[r²SCAN+SOC] Zr2N (space group I4_1/amd, No. 141), +4.5% isotropic strain within the (001) plane: density of states within about 0.2 eV of the Fermi energy = 0.549 states/eV per atom, E(ε) − E(0) = 63.78 meV atom⁻¹, average in-plane stress (tensile positive) = 12.12 GPa
[PBEsol] LaAg2Ca (space group Fm-3m, No. 225), lattice fixed to that of CaMg2La: density of states within about 0.2 eV of the Fermi energy = 0.929 states/eV per atom, average Fermi velocity = 3.791 10⁵ m/s, free-carrier plasma energy averaged over all directions = 3.968 eV, directionally averaged resistivity–mean free path product = 14.20 10⁻¹⁶ Ω m²
[PBEsol] PtMo (space group Amm2, No. 38): density of states within about 0.2 eV of the Fermi energy = 0.699 states/eV per atom
[WC] RuScBa2O6 (space group Fm-3m, No. 225) (remark: not the ground state): density of states within about 0.2 eV of the Fermi energy = 0.304 states/eV per atom, spin polarization P close to the Fermi level = 41.59 %, maximum site-projected spin moment = 1.589 μB [lab value: ordered moment = 2.04 μB (for Ru, 3 K, neutron powder diffraction)]
[r2SCAN] AuTi2 (space group I4/mmm, No. 139): density of states within about 0.2 eV of the Fermi energy = 0.426 states/eV per atom, average Fermi velocity = 4.099 10⁵ m/s
[MGGAC] WMo3N4 (space group P-6m2, No. 187): density of states within about 0.2 eV of the Fermi energy = 0.513 states/eV per atom
[r2SCAN] Hf2CSn MAX phase (space group P6_3/mmc, No. 194): density of states within about 0.2 eV of the Fermi energy = 0.355 states/eV per atom
[SCAN] AlCu2Ti (space group Fm-3m, No. 225): density of states within about 0.2 eV of the Fermi energy = 0.388 states/eV per atom, average Fermi velocity = 5.488 10⁵ m/s
[HSE06] Ga3Rh2Ni (space group P4/mmm, No. 123), lattice fixed to that of IrRh2Ga3: density of states within about 0.2 eV of the Fermi energy = 0.365 states/eV per atom
[PBEsol] Nb2MoZn (space group P4/mmm), -2.25% uniaxial strain along [110], other dimensions held: density of states within about 0.2 eV of the Fermi energy = 0.488 states/eV per atom, E(ε) − E(0) = 8.269 meV atom⁻¹, σ_uniaxial (tensile > 0) = -7.665 GPa
[TM] PbCuCs2F6 (space group Fm-3m, No. 225): density of states within about 0.2 eV of the Fermi energy = 0.366 states/eV per atom, spin polarization P close to the Fermi level = -99.94 %, maximum site-projected spin moment = 0.713 μB
[HISS] Pb3Mo2Sb (space group Fmm2, No. 42), lattice fixed to that of Mo2Sn3Sb: density of states within about 0.2 eV of the Fermi energy = 0.303 states/eV per atom
[vdW-DF3-opt1] AuTa (space group P4/nmm, No. 129): density of states within about 0.2 eV of the Fermi energy = 0.767 states/eV per atom
[r²SCAN-L] PtTe2 (space group P-3m1, No. 164), uniaxial [11-20] strain of +1%: density of states within about 0.2 eV of the Fermi energy = 0.400 states/eV per atom, average Fermi velocity = 4.775 10⁵ m/s, E(ε) − E(0) = 0.777 meV atom⁻¹, σ_uniaxial (tensile > 0) = 0.935 GPa
[MS-PBEl] SnAl2In (space group Fm-3m, No. 225) (remark: doubtful): density of states within about 0.2 eV of the Fermi energy = 0.435 states/eV per atom, average Fermi velocity = 12.58 10⁵ m/s
[LDA] SiSn (space group R-3m, No. 166), under uniaxial strain of +1% in the [0001] direction, other dimensions fixed: density of states within about 0.2 eV of the Fermi energy = 0.232 states/eV per atom, average Fermi velocity = 4.737 10⁵ m/s